| crystal | space group | observed | functional | V/N [Å^3/atom] |
|---|---|---|---|---|
| AsFe5Y | P4/nmm, No. 129 | - | r²SCAN | 14.9 |
| Cu3Po4Ta | P-43m, No. 215 | - | r²SCAN | 28.3 |
| Al6Cu3Li3S13SeZn2 | P1, No. 1 | - | HSE06 | 19.4 |
| ruthenium diboride (RuB2) | P63/mmc, No. 194 | RuB2 (Pmmn): volume 8.97 Å³/atom (diffraction) | r²SCAN | 8.9 |
| Bi2O5 | C2/c, No. 15 | - | HSE06 | 13.3 |
| Ba23AgW7TcO48 | I4mm | - | r2SCANh | 16.9 |
| C16K8MoNa7 | Pm, No. 6 | - | r²SCAN | 18.4 |
| GeHfZr2 | P42/n, No. 86 | - | r²SCAN | 20.8 |
| Ba5F36GeK6Li5TlZn6 | Cm, No. 8 | - | r²SCAN | 13.5 |
| Li2N4Zr3 | R3m, No. 160 | - | r²SCAN | 11.1 |
| GeHfO32W7Y7 | P1, No. 1 | - | r2SCAN+U | 12.6 |
| Li2CO3·H2O | C2/c, No. 15 | - | HSE06+D3 | 8.9 |
| H2Mg3N2O2Se6Y6 | P-1, No. 2 | - | r²SCAN | 18.5 |
| Rh2YZr | Amm2, No. 38 | - | r²SCAN | 19.2 |
| ordered InI0.5Br0.5 | Amm2, No. 38 | - | r2SCAN+rVV10 | 33.8 |
| lithium zirconate (Li2ZrO3) | Fddd, No. 70 | - | r²SCAN | 10.1 |